Calculations on Ni₇PdCoFe₃ (Pmm2, no. 25) with PET-OMat-S (machine-learned potential) yield a min. optical phonon freq. at Γ (imag. as negative) of 107.2 1/cm.

With PBEsol, we obtain for BiK₂CPO₇ (P2₁/m, no. 11) (+1.5% uniaxial deformation along [100]) a volume of 17.1 A^3/atom.

Calculations on CsCl-type iron monoaluminide (biaxial ε∥ = +2.4%, (001) plane) with LDA yield a volume of 11.4 A^3/atom. Experiment gives unstrained FeAl (Pm-3m) a volume of 12.32 Å³/atom (diffraction).

With PBEsol, we obtain for ordered Mn₃Ga₀.₅Al₀.₅ (Cmmm, no. 65) a volume of 11.9 A^3/atom.

Calculations on AlGaMg₃O₆ (R3m, no. 160) with MACE-MPA-0 (machine-learned potential) yield a compression modulus of 148 GPa.

Calculations on AlScY₆N₈ (C2/m, no. 12) with SevenNet-l3i5 (machine-learned potential) yield a G_Hill of 93.91 GPa, a modulus of elasticity (Hill average) of 236.3 GPa, a Hill-averaged Poisson ratio of 0.258, a longitudinal acoustic velocity (polycrystalline average) of 7.277 km/s, a transverse wave speed cT in a polycrystalline solid of 4.155 km/s and an elastic-constant Debye temperature TD of 574.6 K.

Calculations on Ti₂Si₃C₅ (P3m1, no. 156) (external pressure of 8 GPa) with PBEsol yield a CBM effective mass of 0.65 m_e.

Calculations on cubic perovskite CsCaF3 (Pm-3m) with RPBE+D3 yield a CBM effective mass of 0.46 m_e.

Calculations on Al₂AsN (P4/mmm, no. 123) (uniaxial strain ∥ [100]: -4.5%, transverse dimensions constant) with LDA yield a N(E) within ~0.2 eV of EF of 0.132 states/eV per atom, a total energy per atom referenced to zero strain of 21.81 meV per atom and a uniaxial stress σ (positive in tension) of -12.90 GPa.

With BLYP, we obtain for AuNiCs₂F₆ (Fm3̄m, no. 225) (remark: doubtful: it includes the strain energy of another functional's geometry) an enthalpy of formation of -2.00 eV per atom.

Calculations on TiSnPb₂O₆ (R3m, no. 160) with PBEsol (remark: doubtful) yield a unit cell dimension c of 13.99 angstrom and a mean distance between the tin site and the 6 closest atoms of 2.064 angstrom.

Calculations on SnHfO₄ (P2₁2₁2, no. 18) with HSE06 (remark: doubtful: the cells may differ in a second way, such as a distortion that only some of them made, so their differences needn't come from the stated change) yield a computed lowest direct band-gap energy E_dir of 4.838 eV.

With MACE-MPA-0 (machine-learned potential), we obtain for RuPtCoTi (Pmmm, no. 47) (remark: without LO-TO splitting) a top zone-centre optical mode of 226 1/cm.

Calculations on ordered CdSe₀.₃₇₅Te₀.₆₂₅ (Pm, no. 6) (uniaxial strain ∥ [010]: -3.6%, transverse dimensions constant) with bond-order (force field) yield a total energy per atom referenced to zero strain of 8.153 meV per atom and a uniaxial stress σ (positive in tension) of -2.355 GPa.

With PBE+D3(BJ), we obtain for In2AsP (P-4m2) (remark: doubtful: the gap is so narrow that the bands may be crossed or inverted) a computed lowest direct band-gap energy E_dir of 0.078 eV.

Calculations on SiSn (R3m) (-3% biaxial strain in the (0001) plane, other dimensions held) with PBEsol yield an average nearest-neighbor distance of 2.538 angstrom, a distance from tin to the closest atom in its first coordination shell of 2.537 angstrom and a longest Sn bond length in the first coordination shell of 2.574 angstrom.

Calculations on SnHfS₂Se₂ (Cm, no. 8) (biaxial ε∥ = +0.8%, (001) plane) with PBEsol yield a total energy per atom referenced to zero strain of 0.674 meV per atom and a mean in-plane stress (negative in compression) of 0.580 GPa.

With revPBE, we obtain for Co₂Nb (Fd3̄m, no. 227) (biaxial ε∥ = -1%, (111) plane) a N(E) within ~0.2 eV of EF of 1.530 states/eV per atom.

Calculations on Mo₂Ru (I4/mmm, no. 139) with LAK yield a N(E) within ~0.2 eV of EF of 0.696 states/eV per atom and a mean magnitude of the group velocity on the Fermi surface of 6.586 10⁵ m/s.

Calculations on ordered Hf₀.₅Ti₀.₅Se₂ (Pmmn, no. 59) (external pressure of 5 GPa) with PBE yield a calculated density of 6.626 g/cc, an average nearest-neighbor distance of 2.521 angstrom and a mean distance between the selenium site and the 2 closest atoms of 2.547 angstrom.

With RPBE, we obtain for Al₃GaIn₂N₆ (P31m, no. 157) (-2.4% uniaxial deformation along [0001]) a hole effective mass (harmonic mean over directions) of 0.555 m_e.

Calculations on Mo2SSe3 (P3m1) with LDA yield an enthalpy of formation of -0.82 eV per atom.

Calculations on Al₂Cu₃Co₂ (R3m, no. 160) (biaxial ε∥ = -0.5%, (0001) plane) with PET-OMat-S (machine-learned potential) yield a volume of 12.3 A^3/atom.

With PBE, we obtain for a sheet of InGaS2 (+1% biaxial strain in its plane) a min. optical phonon freq. at Γ (imag. as negative) of 54.00 1/cm.

Calculations on VWNb₂O₈ (C2/m, no. 12) (biaxial ε∥ = +1.6%, (100) plane) with HSE06 (remark: not the ground state) yield a net magnetic moment μ of 0.11 μB/atom.

With PET-OMat-S+D3(BJ) (machine-learned potential), we obtain for FeTeS (Pmn2₁, no. 31) (+4.5% shear, axes [001] and [100]) (remark: without LO-TO splitting) a top zone-centre optical mode of 355 1/cm.

With r²SCAN, we obtain for TaSiC₂ (P3m1, no. 156) a N(E) within ~0.2 eV of EF of 0.183 states/eV per atom.

With rev-vdW-DF2, we obtain for CdSnSeTe (R3m, no. 160) (at the lattice parameters of SnGeSeTe) an average nearest-neighbor distance of 2.962 angstrom and a mean distance between the cadmium site and the 6 closest atoms of 2.967 angstrom.

Calculations on Ga₃CoMgO₇ (Cmme, no. 67) with PBE+U yield a volume of 13.2 A^3/atom.

With PBEsol, we obtain for ZnSnN₂ (zinc tin nitride) (Pmc2₁, no. 26) an E − E(Pna21 ordering) of 0.400 meV per atom.

Calculations on Cr₂CuScS₄ (P4/mmm, no. 123) (external pressure of 2.5 GPa) with r²SCAN yield a volume of 16.1 A^3/atom.

With r²SCAN, we obtain for Ir₂Si (P6₃/mmc, no. 194) (external pressure of 20 GPa) a N(E) within ~0.2 eV of EF of 0.425 states/eV per atom.